First-principles data

HISS+SOC gives trigonal ordered CdSe₀.₅Te₀.₅ (space group P3m1, #156) a calculated band gap of 1.01 eV.
DFT-HSE06 predicts that rock-salt ScN (space group Fm-3m) (+1.5% biaxial strain in the (110) plane) has a calculated band gap of 0.87 eV. In the lab, unstrained ScN (Fm-3m) shows a band gap of 0.9 eV.
DD-RSH-CAM gives rhombohedral lanthanum titanium oxide (La₄Ti₃O₁₂) (space group R3̄, #148) a calculated band gap of 5.65 eV. As measured, it has a band gap of 3.95 eV (powder, diffuse reflectance onset).
DFT-HSE06 gives tetragonal zinc germanium diarsenide (space group P4̄m2, #115) (remark: doubtful) a calculated band gap of 0.25 eV. In the lab, ZnGeAs2 (I-42d) shows a band gap of 1.15 eV.
EV93 gives fluorite ceric oxide (-1% biaxial strain in the (001) plane) a calculated band gap of 1.98 eV. Experiment gives unstrained CeO2 (cubic, Fm-3m) a band gap of 3.2 eV.
DFT-PBEsol predicts that rhombohedral ordered Mg₀.₅Cd₀.₅O (space group R3m, #160) has a calculated band gap of 0.73 eV.
r2SCAN+D3(BJ) predicts that MgGa2SnN4 (space group Pmm2) has a calculated band gap of 0.88 eV.
DFT-HSE06 predicts that orthorhombic Ag₂SiSe₂Te (space group Cmc2₁, #36) has a calculated band gap of 1.63 eV.
DFT-HSE06 gives orthorhombic InAl₂NAs₂ (space group Imm2, #44) (-0.75% biaxial strain in the (100) plane) a calculated band gap of 0.87 eV.
HSE03 predicts that TaV4W (space group F-43m) has a calculated band gap of 0.00 eV.
PBEsol0 predicts that trigonal scandium yttrium nitride (ScYN₂) (space group P3̄m1, #164) has a calculated band gap of 1.49 eV.
B1WC gives tetragonal lithium scandium sulfide (LiScS₂) (space group I4₁/amd, #141) a calculated band gap of 2.25 eV.
DFT-HSE06 gives tetragonal Si₄C₃Ge (space group I4̄2m, #121) (at 5 GPa) a calculated band gap of 0.75 eV.
DFT-HSE06 gives rock-salt lead monotelluride (space group Fm3̄m, #225) (+0.75% uniaxial strain along [110]) a calculated band gap of 1.17 eV. When unstrained PbTe (Fm-3m) is measured, the band gap is 0.29 eV (powder, diffuse reflectance).
HISS predicts that tetragonal copper zinc bromide (Cu₂ZnBr₄) (space group P4̄2m, #111) (at 1.5 GPa) has a calculated band gap of 3.49 eV.
HSE12 gives cubic zinc phosphide (Zn₇P) (space group Fm3̄m, #225) a calculated band gap of 0.00 eV.
HLE16 predicts that orthorhombic Rb₂SnBrI₃ (space group Immm, #71) (on the lattice of Cs2SnBrI3) has a calculated band gap of 1.67 eV.
DFT-HSE06 gives monoclinic Co-Ag-Al compound Co₂AgAl₂ (space group Cm, #8) a calculated band gap of 0.00 eV.
DFT-HSE06 gives tetragonal Ni-Au-Sn compound Ni₄AuSn₃ (space group P4/mmm, #123) (on the lattice of Ni4AuGa3) a calculated band gap of 0.00 eV.
DD-PBE0 predicts that tetragonal Sr₄SbPBr₂ (space group I4̄m2, #119) (at 4 GPa) has a calculated band gap of 1.55 eV.
DFT-HSE06 gives orthorhombic scandium orthoaluminate (space group Pmn2₁, #31) (on the lattice of GaAlO3) a calculated band gap of 5.07 eV.
DFT-HSE06 predicts that OsGa3 (space group P42/mnm) (+1.2% biaxial strain in the (001) plane) has a calculated band gap of 1.16 eV.
optB88-vdW predicts that Na2CdGeSe4 (space group I-42m) has a calculated band gap of 1.13 eV.
r2SCAN+SOC gives hexagonal Ba-Rh-Sn compound BaRh₃Sn₂ (space group P6/mmm, #191) a calculated band gap of 0.00 eV.
DFT-PBEsol gives tetragonal Ni-Au-Cd compound Ni₂AuCd (space group P4/mmm, #123) (-1% uniaxial strain along [100]) a calculated band gap of 0.00 eV.
DFT-HSE06 gives V2Ir3 (space group I4/mmm) a calculated band gap of 0.00 eV.
DFT-HSE06 gives monoclinic scandium yttrium selenide (ScYSe₃) (space group P2₁/m, #11) a calculated band gap of 1.92 eV.
DFT-HSE06 predicts that MgCdSi2P4 (space group I-4) has a calculated band gap of 2.11 eV.
optB86b-vdW gives α-stannous sulfide (-2% uniaxial strain along [001]) a calculated band gap of 0.99 eV. In experiments on unstrained SnS (Pnma), the band gap is 1.01 eV (powder, diffuse reflectance spectroscopy).
optB86b-vdW predicts that tetragonal ThGeSe (space group I4/mmm, #139) has a calculated band gap of 0.00 eV.
DFT-PBEsol predicts that In2AlP2N (space group Cm) (remark: doubtful: the gap is so narrow that the bands may be crossed or inverted) has a calculated band gap of 0.09 eV.
GW (G0W0 from r2SCAN) gives rhombohedral perovskite potassium metaniobate a calculated band gap of 3.73 eV.